First-principles data

crystal  space group  case  functional  remark  result  observed
GaAlS2  P-6m2  -  vdW-DF2  without LO-TO splitting  highest phonon wavenumber at q = 0 (without LO–TO splitting) 464 cm⁻¹  -
Mg3SnSe4  I-42m  -  r2SCAN+D3(BJ)  doubtful  electron effective mass 0.57 m_e  -
Na2PdF6  P-3m1  at 5 GPa  r²SCAN  -  static dielectric constant ε0 9.9  -
Nb5Zn  P-62m  -  PET-OMAD-S (machine-learned potential)  -  formation energy from the elements 0.23 eV per atom  -
CuGeNO  Pmmn  -  GGA-PBEsol  -  lowest optical phonon frequency at Γ (imaginary shown as negative) 35.41 cm⁻¹  -
BaSc2AgZn  I4mm  -  HSE  -  volume per atom 27.8 Å³ per atom  -
LaYMo2N6  Pm  +2.4% strain along the [001] axis, no transverse cell relaxation  GGA-PBEsol  doubtful  average ε∞ 8.092; directionally averaged long-wavelength refractive index 2.845  -
Ti6MoSn  Pm-3  -  MS1  -  DOS within ~0.2 eV of EF 1.763 states/eV per atom  -
rock-salt tantalum monocarbide  -  (110)-plane biaxial strain: +1.6%  HSE  -  volume per atom 11.3 Å³ per atom  unstrained TaC (Fm-3m): volume = 11.04 Å³/atom (diffraction)
FeAu3  Pmmn  -  PBEsol+DMFT  -  largest paramagnetic-state d-shell local moment at long times 2.798 Bohr magnetons; max. d-shell μ_inst 2.887 Bohr magnetons  -
Sn2Si3Ge3  Pm  under uniaxial strain of +1% in the [001] direction  SevenNet-0 (machine-learned potential)  -  lowest optical phonon frequency at Γ (imaginary shown as negative) 51.66 cm⁻¹  -
AgMgInS3  Cm  -  GGA-PBEsol  without LO-TO splitting  highest phonon wavenumber at q = 0 (without LO–TO splitting) 361 cm⁻¹  -
MgTaN2  R-3m  -  HSE  -  computed VBM–CBM gap 0.00 eV  -
CsNaC2  Pmmn  -  GGA-PBEsol  -  volume per atom 22.7 Å³ per atom  -
Pb2TiNbO6  P4/mmm  (001)-plane biaxial strain: +1%  HISS  -  lowest optical phonon frequency at Γ (imaginary shown as negative) -60.52 cm⁻¹  -
ZrTi2Se6  R-3  -  GFN1-xTB (tight binding)  doubtful: it relaxed to a cell whose proportions differ from the given one's by over 8%  lowest optical phonon frequency at Γ (imaginary shown as negative) 80.17 cm⁻¹  -
Mg6SnAl  P4/mmm  -  PET-MAD-S 1.6 (machine-learned potential)  -  VRH shear modulus G 29.03 GPa; isotropic Young's modulus in the Voigt–Reuss–Hill (VRH) scheme 71.60 GPa; C11 79.66 GPa; C12 26.61 GPa; C13 26.86 GPa; C33 82.53 GPa  -
Mg2ScPb  P4/mmm  -  PET-OMAD-S (machine-learned potential)  -  VRH shear modulus G 31.72 GPa; isotropic Young's modulus in the Voigt–Reuss–Hill (VRH) scheme 76.97 GPa; C11 83.63 GPa; C12 42.59 GPa; C13 19.97 GPa; C33 75.09 GPa  -
MgVGe  P4/nmm  at 4 gigapascals  r²SCAN  -  volume per atom 16.0 Å³ per atom  -
MgZnC2N4  R-3m  superlattice, 1/1 stacking  TASK  -  harmonic average of the effective mass of holes over crystal directions 1.278 m_e  -
HgHfCl6  R-3  +1.5% uniaxial strain along [0001]  GGA-PBEsol  -  lowest optical phonon frequency at Γ (imaginary shown as negative) 41.64 cm⁻¹; average ε∞ 4.623; directionally averaged long-wavelength refractive index 2.150; Δn (ne − no) 0.087  -
SrZnSi  I4_1md  -  GGA-PBEsol  -  bulk modulus B 57 GPa  -
Hf2Ti2CN3  Cmmm  -  r2SCAN+SOC  -  volume per atom 10.9 Å³ per atom  -
HfNbSi  Ima2  -  r²SCAN  -  electron-phonon coupling strength λ 0.383; electron MFP at 300 K 5.180 nm  -
HfAu5Al4  P4/mmm  -  HSE  -  DOS within ~0.2 eV of EF 0.338 states/eV per atom  -
Zn3SSeTe  Cm  -  LDA  doubtful: it includes the strain energy of another functional's geometry  formation energy from the elements -0.60 eV per atom  -
Ba4MgTe5  R-3m  -  mBEEF  -  formation energy from the elements -1.78 eV per atom  -
TiCu4Al3  I4/mmm  -  r2SCAN+SOC  -  volume per atom 13.2 Å³ per atom  -
ScZr4In  Cmmm  -  GGA-PBEsol  -  lowest optical phonon frequency at Γ (imaginary shown as negative) 99.95 cm⁻¹  -
LaScPd2  P4/mmm  -  GGA-PBEsol  -  DOS within ~0.2 eV of EF 0.932 states/eV per atom; average electron speed at the Fermi level 4.230 10⁵ m/s; ħω_p (directional average) 5.233 eV; ωp (basal plane) 5.574 eV; intraband plasma energy for polarisation parallel to the c axis 4.475 eV; orientation-averaged ρλ product 8.652 10⁻¹⁶ Ω m²  -
KCuCl2  I-42d  (001)-plane biaxial strain: +0.75%  GGA-PBEsol  -  lowest optical phonon frequency at Γ (imaginary shown as negative) 53.56 cm⁻¹; average ε∞ 3.482; directionally averaged long-wavelength refractive index 1.866  -
FrK2I2Br  Cm  constrained to the FrRb2I2Br lattice  r2SCAN0  -  computed VBM–CBM gap 5.45 eV  -